Computed values

chalcopyrite CuGaTe2 (I-42d), +1% uniaxial strain along [100] / DFT-HSE06 / calculated band gap: 1.3 eV [lab value: unstrained CuGaTe2 (chalcopyrite, I-42d): band gap 1.18 eV]
monoclinic Cl2MnZn (C2/m, No. 12) / DFT-PBEsol / polycrystalline transverse sound velocity: 1.358 km s⁻¹ / Debye temperature ΘD from the average sound velocity: 155.3 K
tetragonal AsGa4N2P (I-42m, No. 121) / WC / average volume per atom: 16 Å³/atom
monoclinic Bi2Ca3In6Sb (C2/m, No. 12) / r2SCAN+SOC / average volume per atom: 28 Å³/atom
tetragonal CdPb6Te7 (I4/mmm, No. 139) / DFT-PBEsol / electron effective mass m*: 0.15 m0
cubic AlIr2Mn (Fm-3m, No. 225), in the MnCo2Al lattice / DFT-PBEsol / net magnetization: 1.0 μ_B/atom
cubic Mo3Ti (Fm-3m, No. 225) / WC / electronic density of states near the Fermi level (within about 0.2 eV): 0.801 states/eV per atom / average band velocity magnitude at EF: 5.604 10⁵ m/s
tetragonal CuKO (I4/mmm, No. 139), +3% equibiaxial strain in (001) / SOGGA / energy difference ΔE with respect to the unstrained lattice: 7.363 meV atom⁻¹ / mean in-plane normal stress in the tension-positive convention: 2.032 GPa
trigonal GeSe3Sr2 (P-3m1, No. 164) / DFT-PBEsol / Debye temperature ΘD from the average sound velocity: 274.4 K
Li2AlBS4 (I-4) / MACE-MPA-0+D3(BJ) (machine-learned potential) (remark: without LO-TO splitting) / top zone-centre optical mode: 615 cm⁻¹
tetragonal AsGaIn2P2 (I-4m2, No. 119) / DFT-HSE06 (remark: without LO-TO splitting) / top zone-centre optical mode: 339 cm⁻¹
hexagonal InP (P63/mmc, No. 194), 2 GPa / GFN1-xTB (tight binding) (remark: without LO-TO splitting) / top zone-centre optical mode: 263 cm⁻¹ [lab value: InP (zinc blende (B3), F-43m) at ambient pressure: highest zone-centre phonon 306.9 cm⁻¹ (confocal micro-Raman)]
monoclinic As3Cd2SbSn2 (C2, No. 5) / TASK (remark: doubtful: the gap is so narrow that the bands may be inverted) / electron effective mass m*: 0.02 m0
tetragonal BaCa4Te5 (I4/mmm, No. 139) / DFT-PBEsol / elastic stiffness coefficient c13: 12.53 GPa / elastic stiffness coefficient c33: 89.85 GPa / elastic stiffness coefficient c44: 15.71 GPa / Poisson's ratio (Voigt–Reuss–Hill average): 0.252 / longitudinal acoustic velocity (polycrystalline average): 3.834 km s⁻¹ / polycrystalline transverse sound velocity: 2.209 km s⁻¹
orthorhombic AlAs4Ga4InP2 (C222, No. 21) / BEEF-vdW / polycrystalline transverse sound velocity: 2.950 km s⁻¹ / Debye temperature ΘD from the average sound velocity: 338.2 K
cubic BaMoO3, -1% uniaxial deformation along [001] / HSE12s (remark: without LO-TO splitting) / top zone-centre optical mode: 578 cm⁻¹
SrLaAg2Ga2 (P-3m1), +1.2% uniaxial strain along [11-20] / DFT-PBEsol / electronic density of states near the Fermi level (within about 0.2 eV): 0.834 states/eV per atom / energy difference ΔE with respect to the unstrained lattice: 0.573 meV atom⁻¹ / uniaxial stress σ (positive in tension): 0.764 GPa
tetragonal Al2Ru (I4/mmm, No. 139) / DFT-PBEsol / lowest q = 0 optical phonon frequency ν_opt (minus sign if imaginary): 251.5 cm⁻¹
HfZrGe2 (P4/mmm) / DFT (LDA) / elastic stiffness coefficient c13: 37.87 GPa / elastic stiffness coefficient c33: 315.6 GPa / elastic stiffness coefficient c44: 25.05 GPa / Poisson's ratio (Voigt–Reuss–Hill average): 0.318 / longitudinal acoustic velocity (polycrystalline average): 4.726 km s⁻¹ / polycrystalline transverse sound velocity: 2.440 km s⁻¹
L12 FePt3, uniaxial strain ∥ [110]: +3%, transverse dimensions constant / MACE-MPA-0 (machine-learned potential) (remark: not the ground state) / energy difference ΔE with respect to the unstrained lattice: 14.45 meV atom⁻¹ / uniaxial stress σ (positive in tension): 9.662 GPa
tetragonal Cu2PdY3 (P4/mmm, No. 123) / DFT-PBEsol / elastic stiffness coefficient c33: 127.4 GPa / elastic stiffness coefficient c44: 37.89 GPa / directionally averaged bare plasma frequency: 4.807 eV / in-plane Drude plasma frequency: 5.102 eV / Drude ħω_p (c-axis component): 4.155 eV / directionally averaged resistivity–mean free path product: 11.01 10⁻¹⁶ Ω m²
tetragonal HfPdZnZr (P4mm, No. 99) / DFT-PBEsol / Debye temperature ΘD from the average sound velocity: 239.1 K
Li2ZnSi (F-43m) / DFT-PBEsol (remark: without LO-TO splitting) / top zone-centre optical mode: 405 cm⁻¹
cubic K2S (Fm-3m, No. 225) / MACE-MPA-0 (machine-learned potential) / average volume per atom: 35 Å³/atom [lab value: volume 33.65 Å³/atom (diffraction)]
rhombohedral Cd5MgSSe5 (R3, No. 146) / WC / calculated minimum direct energy gap: 1.090 eV
cubic BeCaSi (F-43m, No. 216) / DFT-r2SCAN / mh* (harmonic average over directions): 0.475 m0
monoclinic La10NP (P2/m, No. 10) / DFT-HSE06 / average volume per atom: 35 Å³/atom
rhombohedral SSe3Sr4 (R-3m, No. 166) / r2SCAN+D3(BJ) (remark: without LO-TO splitting) / top zone-centre optical mode: 246 cm⁻¹
rhombohedral Al4As4In3P3 (R3m, No. 160) / PET-OMAD-S (machine-learned potential) / lowest q = 0 optical phonon frequency ν_opt (minus sign if imaginary): 29.89 cm⁻¹ / κl,avg (300 K): 14.99 W m-1 K-1 / 300 K lattice thermal conductivity (LTC) transverse to the c axis: 17.71 W m-1 K-1 / lattice contribution to the c-axis thermal conductivity at 300 K: 9.555 W m-1 K-1 / mean κ_lat of the monoisotopic crystal at T = 300 K: 15.01 W m-1 K-1
monoclinic CSi (C2/m, No. 12) / DFT (LDA) / average volume per atom: 11 Å³/atom [lab value: CSi (R3m): volume 10.33 Å³/atom (diffraction)]
tetragonal Ge2Rh (I4/mcm, No. 140) / DFT-r2SCAN / electronic density of states near the Fermi level (within about 0.2 eV): 0.392 states/eV per atom / G_VRH: 58.16 GPa / aggregate Young's modulus Y (VRH): 154.8 GPa / elastic stiffness coefficient c11: 278.7 GPa / elastic stiffness coefficient c12: 93.03 GPa / elastic stiffness coefficient c13: 90.67 GPa
rhombohedral Al2CaO6Sn (R3, No. 146) / DFT-PBEsol / electron effective mass m*: 0.38 m0